When the neutral silicon vacancy (V_Si) in rutile-type O₂Si (24-atom cell) is calculated with GGA-PBE (remark: doubtful: the moment doesn't fit the electron count, so bands are partly filled on this k-mesh), the theoretical width of the largest electronic gap close to EF is 5.156 eV and the theoretical ε(lowest unoccupied) − ε(highest occupied) is 0.000 eV. Experiment gives undoped O2Si (P42/mnm) an optical gap of 8.75 eV (single crystal, 290 K, optical absorption threshold). When GeSi₃Sn₂ in I-4m2, #119 is calculated with GGA-PBEsol (remark: doubtful: the gap is so narrow that the bands may be inverted), the effective mass of electrons is 0.05 m₀. We ran PW91 on a (100) slab of Au₃CuSn₄ in C2/m, #12 (5.5 Å film) and found that its DOS within ~0.2 eV of EF is 0.456 states/eV per atom. When GePbSi in Cm, #8 is calculated with GGA-PBEsol, the DOS within ~0.4 eV of EF is 0.126 states/eV per atom. When a (100) slab of Al₂AsGa₃P₄ in Imm2, #44 (7.9 Å film) is calculated with SCAN, the conduction band minimum below the vacuum level is 4.10 eV. We ran SCAN on the neutral aluminum vacancy (V_Al) (4-fold site) in Al₄Ba in I4/mmm, #139 (under +1.5% of biaxial strain in the (001) plane, 25-atom cell, Al-rich) (remark: doubtful: it includes the strain energy of another functional's geometry) and found that its energy of formation is 1.18 eV. We ran GGA-PBEsol on a neutral Ti-on-Ga antisite in Ti2GaAs3 in P-6m2 (24-atom cell) and found that its average nearest-neighbor outward relaxation at the defect site is -0.074 Å and its largest host-atom relaxation distance is 0.141 Å. When a (10-10) surface slab of Pd₃PtTe₄ (about 7 Å thick) is calculated with GGA-PBEsol, the length of lattice vector a is 4.168 Å, the lattice parameter b is 11.22 Å, the mean NN distance is 2.708 Å and the thickness between the outermost atoms is 5.758 Å.